DFT results

[PET-OMat-S (machine-learned potential)] zinc-blende beryllium selenide in F-43m, no. 216: cell volume per atom = 17.4 A^3/atom
[GGA-PBEsol] K3RbSeTe4 in Imm2, no. 44, under biaxial strain of -1.5% in the (001) plane: cell volume per atom = 40.0 A^3/atom
[GGA-PBEsol] Li4SrN2 in I41/amd, no. 141: cell volume per atom = 13.6 A^3/atom
[PET-OMat-S (machine-learned potential)] Co4Ge7Si in C2, -0.75% uniaxial strain along [100]: cell volume per atom = 14.3 A^3/atom
[r²SCAN] Ti2PtPdSi4 in Pm, no. 6, +2% uniaxial strain parallel to [010]: cell volume per atom = 14.8 A^3/atom
[PET-MAD-S 1.6 (machine-learned potential)] WMo2C3 in P-6m2: cell volume per atom = 10.5 A^3/atom
[PET-OMat-S (machine-learned potential)] anatase titanium(IV) oxide, -0.75% uniaxial strain parallel to [001]: cell volume per atom = 11.7 A^3/atom; vs measured: unstrained TiO2 (I41/amd): volume = 11.36 Å³/atom (diffraction)
[PET-MAD-S 1.6 (machine-learned potential)] Ag5LiF6 in P-3m1, no. 164: cell volume per atom = 13.1 A^3/atom
[rev-vdW-DF2] ordered RuGe0.5Si0.5 in Fm-3m, no. 225: cell volume per atom = 13.4 A^3/atom
[rVV10] GeSb2S4 in R3m, no. 160: cell volume per atom = 24.3 A^3/atom
[GGA-PBEsol] PbSnCdSe3 in I4mm: cell volume per atom = 25.9 A^3/atom
[GGA-PBE] RhCo2Ni in Pmm2, no. 25: cell volume per atom = 11.9 A^3/atom
[MACE-MPA-0 (machine-learned potential)] ScNi6C2Te2 in Pm, +2.4% biaxial strain in the (100) plane: cell volume per atom = 14.9 A^3/atom
[GGA-PBEsol] LaYGa2O6 in R32, no. 155, -1% uniaxial strain parallel to [0001]: cell volume per atom = 11.3 A^3/atom
[GGA-PBEsol] Mg2La in P63/mmc, no. 194: cell volume per atom = 26.6 A^3/atom; vs measured: Mg2La (Fd-3m): volume = 28.14 Å³/atom (diffraction)
[GGA-PBE] CsCl-type VRu, under biaxial strain of +1% in the (001) plane: cell volume per atom = 13.6 A^3/atom; vs measured: unstrained VRu (Pm-3m): volume = 13.50 Å³/atom (diffraction)